Simulation summary

Crystal & Space group & System & Method & Result & experiment \\
\hline
spiroffite-type Co$_{2}$Te$_{3}$O$_{8}$ & - & - & r2SCAN+rVV10 & G 32 GPa; Young's modulus 82 GPa & - \\
Pd8Pb & I4/mmm & - & r²SCAN & E$_{f}$ -0.14 eV atom⁻¹ & - \\
InCrRh$_{2}$ & No. 225 & - & r²SCAN & E$_{f}$ -0.32 eV atom⁻¹ & - \\
α-tin(II) sulfide & No. 62 & without spin polarization & r2SCAN+rVV10 & crystallographic density D$_{x}$ 5.10 g/cm^3; cohesive energy 3.79 eV atom⁻¹ & SnS (Pnma): cohesive energy 682 kJ/mol (heats of formation); SnS (herzenbergite, Pnma): density 5.2 g/cm³ (from X-ray cell) \\
Cu8Cd3RhSn4Te8Se8 & Imm2 & - & r2SCAN+rVV10 & G 19 GPa; Young's modulus 52 GPa & - \\
ScInN2 & Pmc21 & (010) surface & G₀W₀@r2SCAN, with the vacuum from r2SCAN & E$_{vac}$ − E$_{CBM}$ (G0W0, most stable face) 3.68 eV; G₀W₀ ionization energy (IE) of the lowest-energy facet 6.46 eV & - \\
Bi$_{14}$Te$_{13}$S$_{8}$ & No. 146 & - & r2SCAN+rVV10 & G 19 GPa; Young's modulus 46 GPa & - \\
Al$_{4}$SiC$_{4}$ & No. 186 & - & HSE06 & calculated band-gap energy 1.93 eV & band gap 2.4 eV (hexagonal, single crystal, UV-Vis-NIR transmittance) \\